Calculated properties

| crystal | space group | expt. | functional | remark | result |
|---|---|---|---|---|---|
| TiBe₄Al | F4̄3m | - | r²SCAN | - | largest atomic moment 0.77 μB; magnetisation 0.23 T; size of the spin polarisation at Fermi level 77 %; lead of parallel spins over the best other order 21 meV per magnetic atom |
| KLa₂MnS₅ | I4/mcm | - | r²SCAN | - | largest atomic moment 3.58 μB; magnetisation 0.21 T; size of the spin polarisation at Fermi level 100 %; lead of parallel spins over the best other order 13 meV per magnetic atom |
| LiTi₂Al | Fm3̄m | - | r²SCAN | - | largest atomic moment 0.89 μB; magnetisation 0.00 T; size of the spin polarisation at Fermi level 0.0 %; lead of parallel spins over the best other order -19 meV per magnetic atom |
| FeClF₂ | Cc | - | r2SCAN+U | - | largest atomic moment 3.97 μB; magnetisation 0.00 T; lead of parallel spins over the best other order -125 meV per magnetic atom |
| Li2CaOs2O7 | I4/mmm | - | r²SCAN | - | largest atomic moment 1.05 μB; magnetisation 0.00 T |
| Cs5CuN2 | Cmcm | - | r2SCAN+rVV10 | - | largest atomic moment 0.38 μB; magnetisation 0.00 T; size of the spin polarisation at Fermi level 0.0 %; lead of parallel spins over the best other order -10.1 meV per magnetic atom |
| RbScCl₃ | P6₃/mmc | - | r2SCAN+rVV10 | the magnetic order is undecided | largest atomic moment 0.12 μB; magnetisation 0.02 T; size of the spin polarisation at Fermi level 52 %; lead of parallel spins over the best other order -2 meV per magnetic atom |
| infinite-layer CaFeO₂ | P4/mmm | - | GGA-PBE | - | largest atomic moment 2.58 μB; magnetisation 0.74 T; size of the spin polarisation at Fermi level 64 %; lead of parallel spins over the best other order 94 meV per magnetic atom |
| LaMnNi₄ | P6₃/mmc | LaMnNi4 (alloy, P6/mmm): ordered moment 3.25 μB (for Mn, 30 K, neutron powder diffraction) | r²SCAN | - | largest atomic moment 3.56 μB; magnetisation 0.67 T; size of the spin polarisation at Fermi level 48 %; lead of parallel spins over the best other order 101.2 meV per magnetic atom |
| LiMn₂CrO₆ | R3 | - | GGA-PBE | - | largest atomic moment 2.41 μB; magnetisation 0.00 T; lead of parallel spins over the best other order -41 meV per magnetic atom |
| KNiCoSe3 | C2221 | - | r²SCAN | - | largest atomic moment 2.06 μB; magnetisation 0.00 T; size of the spin polarisation at Fermi level 0.0 %; lead of parallel spins over the best other order -22 meV per magnetic atom |
| SrMnTc₂O₆ | P4₂/nmc | - | r2SCAN+U | - | largest atomic moment 4.20 μB; magnetisation 0.00 T; lead of parallel spins over the best other order -184 meV per magnetic atom |
| CsMnTe₂ | I4̄m2 | - | GGA-PBE | - | largest atomic moment 3.84 μB; magnetisation 0.31 T; size of the spin polarisation at Fermi level 100 %; lead of parallel spins over the best other order 23 meV per magnetic atom |
| YCr2Si2 | I4/mmm | - | r²SCAN | - | largest atomic moment 2.89 μB; magnetisation 0.00 T; size of the spin polarisation at Fermi level 0.0 %; lead of parallel spins over the best other order -331 meV per magnetic atom |
| Na₂FeInO₄ | P2/m | - | r²SCAN | - | largest atomic moment 3.95 μB; magnetisation 0.00 T; lead of parallel spins over the best other order -9 meV per magnetic atom |
| Sr₃Ir₂O₉ | C2 | - | r²SCAN | - | largest atomic moment 0.93 μB; magnetisation 0.00 T |
| HgMo₂F₆ | Fm3̄m | - | r2SCAN+U | - | largest atomic moment 1.80 μB; magnetisation 0.00 T; lead of parallel spins over the best other order -75 meV per magnetic atom |
| LiFe₂O₂N | Cmc2₁ | - | GGA-PBE | - | largest atomic moment 2.84 μB; magnetisation 0.00 T; lead of parallel spins over the best other order -539 meV per magnetic atom |
| CuNb₂O₆ | P2₁/c | - | r²SCAN | the magnetic order is undecided | largest atomic moment 0.69 μB; magnetisation 0.00 T; lead of parallel spins over the best other order 0.0 meV per magnetic atom |
| CrVO3 | R3c | - | r2SCAN+rVV10 | the magnetic order is undecided | largest atomic moment 2.30 μB; magnetisation 0.24 T; size of the spin polarisation at Fermi level 100 %; lead of parallel spins over the best other order -61 meV per magnetic atom |
| Lu₂U₄O₁₃ | C2/m | - | r²SCAN | - | largest atomic moment 0.88 μB; magnetisation 0.00 T; lead of parallel spins over the best other order -5 meV per magnetic atom |
| CsOsTeO₆ | P4₁22 | - | r2SCAN+rVV10 | - | largest atomic moment 1.07 μB; magnetisation 0.00 T |
| Ba2CrUO6 | Fm-3m | - | r2SCAN+U | - | largest atomic moment 2.44 μB; magnetisation 0.00 T; lead of parallel spins over the best other order -1 meV per magnetic atom |
| NiMnTi2O6 | P1 | - | r2SCAN+U | - | largest atomic moment 4.10 μB; magnetisation 0.33 T; lead of parallel spins over the best other order -12 meV per magnetic atom |